Task: estimate the r2SCAN result for rock salt SrO.
Answer: static dielectric constant ε0 17.0
Experiment gives SrO (Fm-3m) a static permittivity of 13.3 (273 K, dielectric measurement at 2 MHz).

Task: estimate the HSE06 result for hexagonal YHTe in P-6m2, No. 187.
Answer: net spin moment 0.00 Bohr magnetons per atom

Q: What does r2SCAN give for rhombohedral SrZrO3 in R-3c, No. 167?
A: The high-frequency relative permittivity is 4.24, the wavenumber of the lowest optical phonon at the Γ point is -40 1/cm and the highest phonon frequency at Γ with the non-analytical term correction is 801 1/cm.

Task: estimate the r2SCAN result for ZnGeO3 ilmenite.
Answer: average hole effective mass (r2SCAN) 3.06 m₀, electron DOS mass 0.25 m₀, minimum directional electron effective mass 0.25 m₀, effective electron mass mn* in the direction of largest mass 0.26 m₀, energy separation to the next conduction band at the CBM 3.76 eV and DOS effective mass md* for holes 10.44 m₀

Q: What does r2SCAN give for trigonal SrAlSi2 in P-3m1, No. 164?
A: The formation energy is -0.37 eV atom⁻¹.

Q: What does r2SCAN give for FeSi-type ZrSb?
A: The r2SCAN electron-phonon resistivity at 300 K in the lowest-resistivity direction is 23.37 micro-ohm cm.

Task: estimate the r2SCAN+D4, for the best-conducting or the mean polarisation result for tetragonal HfGeTe in P4/nmm, No. 129.
Answer: lowest plasmon energy for the electric field along the most conductive direction or averaged over directions 19.36 eV

Task: estimate the r2SCAN result for MgAl2O4 spinel in Fd-3m.
Answer: net spin moment 0.00 Bohr magnetons per atom